rhombohedral potassium beryllium phosphide (K4BeP2) (R-3m), (11-20) face, 13.8 Å thick by PBEsol -> EA 2.16 eV
LaPdCuSn2 (P4/nmm), (100) surface, 9.0 Å film by rev-vdW-DF2 -> WF 4.13 eV
orthorhombic potassium lithium silver iodide (KLi2AgI4) (Aem2) by PBEsol -> G_Hill 1.87 GPa, VRH Young's modulus 5.35 GPa, frequency of the highest optical mode at Γ in the computed cell 313.4 cm^-1, ν_VRH 0.434, longitudinal sound speed in the polycrystalline material 2.071 km s⁻¹, speed of sound (shear waves, polycrystal) 0.707 km s⁻¹
CaRhN (P42/mmc), Ir substituting for Rh, 1 in 8 by HSE06 -> ΔE_sub -0.14 eV
rhombohedral Zr3NO (R-3) by MACE-MPA-0 (machine-learned potential) -> volume 14.8 A^3/atom
Pt4Pd3 (Immm), (010) surface, 9.8 Å film by v2-sregTM -> WF 5.48 eV
trigonal W3VS7Se (P3m1), neutral missing W atom (Va_W) (site 3 of 3), relative to the pure elements, supercell of 36 atoms by PET-OMat-S (machine-learned potential) (remark: doubtful: it includes the strain energy of another functional's geometry) -> E_form 4.76 eV
tetragonal Ca2TaNb3Ru6 intermetallic (I4mm) by r²SCAN -> volume 17.2 A^3/atom
Al5AsSb4 (Imm2), neutral Sb vacancy (site 1 of 2), 50-atom cell by PBEsol (remark: doubtful: the moment doesn't fit the electron count, so bands are partly filled on this k-mesh) -> net spin magnetization integrated over the cell 0.576 Bohr magnetons, maximum site-projected spin moment 0.069 Bohr magnetons
InGaS3 (P61) by r2SCAN+rVV10+SOC -> formation energy from the elements -0.87 eV/atom
CsK3Li2Sb2 (Pm) by HSE06 -> enthalpy of mixing ΔH_mix from the Cmcm end members K2LiSb and Cs2LiSb 11.01 meV per atom
monoclinic tantalum molybdenum tungsten oxide (Ta4MoWO12) (C2/m) by r2SCAN+D3(BJ)-ATM -> magnetization M 0.22 μ_B/atom
Ti2MnTe6 (C2/m) by r2SCAN+rVV10 -> N(E) within ~0.2 eV of E_F 0.396 states/eV per atom, spin polarization around the Fermi energy 51.35 %, maximum site-projected spin moment 3.714 Bohr magnetons
Pd2Se3 (Cmcm), sheet, 3 layers by HSE06+D3 -> ionization potential 5.48 eV
rhombohedral cesium rubidium copper antimonide (Cs4RbCuSb2) (R-3m) by r2SCAN+SOC -> electron effective mass 0.23 m₀
monoclinic RuRh2Pt6 intermetallic (C2/m), (001) face, 7.8 Å thick by r²SCAN -> N(E) within ~0.2 eV of E_F 1.622 states/eV per atom
BiSbTe3 (R3m), sheet, 1 layer by r2SCAN+D4 (remark: doubtful) -> ionization potential 5.30 eV
triclinic Ca2Au4SO7 (P1), intermediate pair by HSE06 -> unit cell dimension a 6.709 Å, unit-cell parameter b 6.761 Å, c-axis lattice parameter 8.864 Å, d_min(S–S) 3.345 Å
CaB2C2 (I4/mcm), (100) surface, 10.7 Å film by LDA -> computed direct gap E_g,dir 1.534 eV
SrGeV2O8 (C2/m), (100) surface, 4.2 Å film by MGGAC -> computed direct gap E_g,dir 1.562 eV
K2ThAu2Te4 (C2/m) by PET-OMat-S (machine-learned potential) -> G_Hill 6.59 GPa, VRH Young's modulus 17.43 GPa, ν_VRH 0.323, longitudinal sound speed in the polycrystalline material 2.000 km s⁻¹, speed of sound (shear waves, polycrystal) 1.023 km s⁻¹, Debye temperature derived from elastic moduli 103.7 K
cubic calcium lanthanum selenide (CaLa3Se4) (Pm-3m) by r²SCAN -> N(E) within ~0.4 eV of E_F 0.517 states/eV per atom
Sr2SnO4 (P42/ncm) by evGW@r2SCAN -> computed maximum bandgap in the neighbourhood of the Fermi energy 5.451 eV, computed energy of the lowest unoccupied state relative to the highest occupied state 5.451 eV [measured: Sr2SnO4 (Cmce): optical gap = 4.6 eV (roughly, at an unstated temperature, by optical absorption)]
orthorhombic SrAl intermetallic (Cmcm), neutral C interstitial (C_i), in the aluminum-rich limit, using a cell of 32 atoms by HSE06 (remark: doubtful: it includes the strain energy of another functional's geometry) -> E_form 1.09 eV